- ScAuGe in P63mc, at 5 GPa: WC atomic volume 17.5 Å³/atom [experiment: ScAuGe (P63mc) at ambient pressure: volume 18.34 Å³/atom (diffraction)]
- LaIrSi3 in No. 107, +1% biaxial strain in the (001) plane: GGA-PBEsol atomic volume 18.0 Å³/atom [experiment: unstrained LaIrSi3 (I4mm): volume 17.99 Å³/atom (diffraction)]
- AlZrC2 in No. 166: r²SCAN atomic volume 11.5 Å³/atom
- rock-salt CaSe in Fm-3m, -3% biaxial strain in the (001) plane: PET-MAD-S 1.6 (machine-learned potential) atomic volume 25.0 Å³/atom
- Ta2WN3 in No. 174: rVV10 atomic volume 11.6 Å³/atom
- rutile-type iridium oxide, +2.4% biaxial strain in the (001) plane: LDA atomic volume 10.6 Å³/atom [experiment: unstrained IrO2 (P42/mnm): volume 10.68 Å³/atom (diffraction)]
- sodium bifluoride in No. 166: r2SCAN+D3(BJ) atomic volume 11.5 Å³/atom [experiment: volume 11.98 Å³/atom (diffraction)]
- half-Heusler ScAuSn: LDA atomic volume 21.5 Å³/atom [experiment: volume 22.04 Å³/atom (diffraction)]
- NaCl-type sodium iodide, at 0.5 GPa: PET-OMAD-S (machine-learned potential) atomic volume 31.9 Å³/atom [experiment: NaI (Fm-3m) at ambient pressure: volume 33.90 Å³/atom (diffraction)]
- AuBaAs in P-6m2: GGA-PBEsol atomic volume 26.6 Å³/atom
- WSi2Ru in No. 225: PET-OMAD-S (machine-learned potential) atomic volume 13.2 Å³/atom
- TiHfCN in No. 123: GGA-PBEsol atomic volume 10.8 Å³/atom
- hexagonal lithium phosphide: GGA-PBEsol (remark: doubtful) atomic volume 14.6 Å³/atom [experiment: volume 14.63 Å³/atom (167 K, diffraction)]
- TiAg2Al in No. 99: PET-OMAD-S (machine-learned potential) atomic volume 16.1 Å³/atom
- HfZrGeSi in No. 123: LDA atomic volume 18.7 Å³/atom
- antifluorite potassium selenide: LDA atomic volume 34.4 Å³/atom [experiment: volume 37.69 Å³/atom (diffraction)]